rhombohedral Ba6SrZrB6O18 (No. 148) was studied in DFT (r2SCAN), where its net spin moment equals 0.0 μB per atom. Within r2SCAN+rVV10, ZrVO4 (P2/c) (remark: the magnetic order is undecided) is found to have a max. atomic moment of 0.76 Bohr magnetons, a saturation magnetization of 0.19 T and an energy change from FM to the most stable non-FM ordering of -1 meV per magnetic atom. A (100)-oriented surface of orthorhombic Sn2PbIn3IrNi5 (No. 25) was studied in BEEF-vdW, on RPBE's structures, where its H adsorption energy (BEEF-vdW) equals -0.52 eV, its S adsorption energy (BEEF-vdW) equals -1.42 eV and its ΔE_H* − ΔE_S* from BEEF-vdW equals 0.90 eV. A neutral C vacancy in ThHfZr2C4 (R3m) (C-rich) was studied in DFT (r2SCAN), where its energy of formation equals 0.2 eV. NiFeV4O12 (P-1) was studied in DFT (r2SCAN), where its enthalpy of formation equals -2.3 eV/atom. A (112)-oriented surface of tetragonal Cu7Au5 intermetallic (No. 123) was studied in DFT (r2SCAN), where its surface energy per unit area equals 1.3 J/m2. 1T-Nb2CS2 (No. 164) was studied in vdW-DF3-opt2, where its enthalpy of formation equals -1.0 eV/atom. The (1-11) surface of FePd15Se32 (P-1) was studied in DFT (r2SCAN), where its workfunction equals 5.1 eV. Within r2SCAN+rVV10, rhombohedral Ge5TeSe4 (No. 160) is found to have a mass per unit volume of 5.64 g/cm3, an E_compound − E_competing phases of 57 meV per atom and a cohesive energy per atom of 3.51 eV/atom. Within DFT (r2SCAN), YPt2Zn3 (P6/mmm) is found to have a net spin moment of 0.0 μB per atom. Within HSEsol, monoclinic copper germanium sulfide (No. 9) is found to have a volume of 18 Å³/atom. Within DFT (r2SCAN), a (01-12)-oriented surface of trigonal barium indium ruthenium oxide (Ba2InRuO6) (No. 164) is found to have a surface energy per unit area of 1.1 J/m2. Within DFT (r2SCAN), a neutral Ca vacancy in Ca11Pt4In9 (Cmmm) (Ca-rich) is found to have an energy of formation of 1.8 eV. monoclinic BaSCNCl (No. 11) was studied in HSEsol, where its calculated minimum vertical gap between the valence and conduction bands equals 5.25 eV, its calculated band-gap energy (incl. SOC) equals 5.14 eV, its mass per unit volume equals 3.39 g/cm3 and its E_compound − E_competing phases equals 129 meV per atom. V_{Ir}⁰ in monoclinic Co5Ir3 intermetallic (No. 15) was studied in DFT (r2SCAN), where its total magnetic moment difference (cell with one vacancy minus perfect cell) equals 1.36 Bohr magnetons. Within r2SCAN+rVV10, PbSeO4 (P21/c) is found to have a volume of 15 Å³/atom. Experimentally, PbSeO4 (P21/c) has a volume of 14.95 Å³/atom (diffraction).